When CO2 (Pa-3) at ambient pressure is measured, the volume is 14.82 Å³/atom (150 K, diffraction). According to rev-vdW-DF2, tetragonal CO2 in No. 136 (external pressure of 8 GPa) has a volume of 10.3 Å³ per atom.
At the DFT (r2SCAN) level, rhombohedral CdHg2ZnTe4 in No. 160 shows a volume of 33.7 Å³ per atom.
According to PET-OMAD-S (machine-learned potential), NbMoAgAl5 in Pmm2 has a volume of 15.5 Å³ per atom.
According to MS-PBEl, Sc5SeTe4 in R-3m has a volume of 24.7 Å³ per atom.
According to DFT-PBEsol, Ta4Fe5Ge in P4/mmm has a volume of 13.4 Å³ per atom.
At the HISS level, rhombohedral ScYAsSb in No. 160 shows a volume of 24.9 Å³ per atom.
According to r2SCAN+SOC, orthorhombic In7Pb5 in No. 25 ((001) in-plane biaxial strain of +1.5%) has a volume of 28.9 Å³ per atom.
According to DFT (r2SCAN), GaAl2As3 in P3m1 (+1.2% biaxial strain in the (0001) plane) has a volume of 23.3 Å³ per atom.
According to CHGNet 0.3.0+D3(BJ) (machine-learned potential), La4PdO8 in Cmmm has a volume of 14.0 Å³ per atom.
At the MACE-MPA-0 (machine-learned potential) level, orthorhombic CaMgPb2P4 in No. 40 shows a volume of 29.5 Å³ per atom.
In experiments on unstrained In2Ge2O7 (C2/m), the volume is 12.54 Å³/atom (diffraction). At the DFT-PBEsol level, cubic In2Ge2O7 ((111) in-plane biaxial strain of +0.75%) shows a volume of 10.7 Å³ per atom.
According to DFT-PBEsol, orthorhombic Ca4RhGa3 in No. 25 has a volume of 24.6 Å³ per atom.
At the DFT-PBEsol level, triclinic Ag4SiGeS6 in No. 1 shows a volume of 21.0 Å³ per atom.
According to DFT-PBEsol, Cd2Mg4Se3S3 in P1 has a volume of 24.9 Å³ per atom.
When unstrained CuAl2O4 (Fd-3m) is measured, the volume is 9.33 Å³/atom (diffraction). According to DFT (r2SCAN), CuAl2O4 in Fd-3m (+1% uniaxial strain along [001]) has a volume of 9.4 Å³ per atom.
At the DFT (r2SCAN) level, orthorhombic V2Pt3 in No. 71 ((100) in-plane biaxial strain of +1.5%) shows a volume of 14.7 Å³ per atom.